DFT results

Compound	Symmetry	Case	Functional	Remark	Result	measured
ordered GaP₀.₄As₀.₆(100) slab	Imm2, No. 44	3.9 Å thick layer	HSE06@PBE	-	ionization potential 5.8 eV	-
CoNi2	C2/m	-	PET-OMat-S (machine-learned potential)	without LO-TO splitting	highest optical phonon frequency at Γ 288 cm⁻¹	-
β-vanadia	-	ultrathin sheet, 2-layer	rev-vdW-DF2	-	CBM effective mass 0.68 m_0	-
Ni (nickel)	-	(110) surface slab, ~9 Å thick, outermost Ni replaced by Pd	PBEsol	-	DOS near EF (about ±0.2 eV) 1.652 states/eV per atom; spin polarization around the Fermi energy -72.66 %; maximum atom-resolved spin moment 0.790 Bohr magnetons	-
Ag₂O₈ReTc	I-4, No. 82	-	PBE	-	crystal density 5.856 g/cm^3; average nearest-neighbor distance 1.873 angstrom; a 5.540 angstrom; mean interatomic distance between technetium and its 4 nearest neighbouring atoms 1.735 angstrom	-
In3AlGaN2As3	Cm	(010) surface, 5.8 Å film	HSE03	-	theoretical Eg 1.0 eV	-
Ca₃NSi	Pm-3m, No. 221	-	LDA	-	DOS near EF (about ±0.4 eV) 0.704 states/eV per atom; VRH shear modulus G 44.92 GPa; modulus of elasticity (Hill average) 110.5 GPa; elastic modulus C11 126.2 GPa; elastic modulus C12 38.92 GPa; elastic modulus C44 45.82 GPa	-
Al₂InO₆Sc	R3, No. 146	zinc incorporated on the aluminum sublattice (ZnAl) (site 2 of 2), 1 in every 8 substituted	PBEsol	-	a 5.134 angstrom; lattice constant c 13.39 angstrom; mean dopant–neighbour distance over the 6 closest atoms 2.061 angstrom; relative change in volume per atom 1.988 %	-
baddeleyite (zirconium oxide)	-	(010) facet, 7.8 Å thick layer	HSE06@PBE	-	theoretical Eg 3.6 eV	bulk ZrO2 (P21/c): band gap = 5.5 eV
N₃TaW₂	P-62m, No. 189	-	PET-OMat-S (machine-learned potential)	without LO-TO splitting	highest optical phonon frequency at Γ 570 cm⁻¹	-
MnPtSb	F-43m	neutral Pt vacancy, 24-atom cell, from the pure elements	r2SCAN	doubtful: it includes the strain energy of another functional's geometry	formation energy 2.2 eV	-
ordered Si₀.₅Ge₀.₅	Iba2, No. 45	arsenic incorporated on the silicon sublattice (AsSi), doped with 12.5% arsenic	GFN1-xTB (tight binding)	-	DOS near EF (about ±0.4 eV) 0.268 states/eV per atom	-
chalcopyrite zinc tin antimonide	-	-	PBEsol	-	atomic volume 31 Å³ per atom	-
rutile manganese difluoride	P4₂/mnm, No. 136	neutral interstitial hydrogen atom (Hᵢ), 24-atom simulation cell	r2SCAN	doubtful: the cell's symmetry or starting geometry may have kept it from a lower structure	largest host-atom relaxation distance 0.611 angstrom	-
CrMn2O6	-	sheet	PBE	-	ionization potential 7.2 eV	-
BiNaO₂(001) slab	C2/c, No. 15	7.2 Å thick layer	revPBE	-	ionization potential 4.0 eV	-
ScNbO₄ (scandium niobate)	I4₁/a, No. 88	(001) facet, 5.3 Å thick layer	MACE-MPA-0 (machine-learned potential)	-	surface energy per unit area 0.5 J/m^2	-
Al₃As₂GaPSb	Pm, No. 6	neutral gallium antisite on the phosphorus site (GaP), 32-atom simulation cell	PBEsol	-	theoretical highest occupied to lowest unoccupied eigenvalue gap 0.000 eV	-
Al2O3	R-3	N substituting for O, 1 in 24	r2SCAN	-	net spin magnetic moment per cell 1 Bohr magnetons	-
AlInN₄Sc₂(010) slab	C2/m, No. 12	6.4 Å thick layer	PBE	-	average nearest-neighbor distance 2.017 angstrom; extent of the slab's atomic coordinates along the surface normal 4.877 angstrom; minimum atomic pair distance r_min 1.898 angstrom	-
BiSSbSeTe	-	ultrathin sheet	PBE	-	ionization potential 5.7 eV	-
ordered Zn₀.₅Cd₀.₅Se(11-20) slab	R3m, No. 160	4.1 Å thick layer	HSE06@PBE	-	ionization potential 6.4 eV	-
AlInS₃	R3c, No. 161	-	PET-OMat-S (machine-learned potential)	-	incompressibility 80 GPa	-
HfNa₈O₆	R-3, No. 148	-	PBEsol	-	CBM effective mass 0.36 m_0	-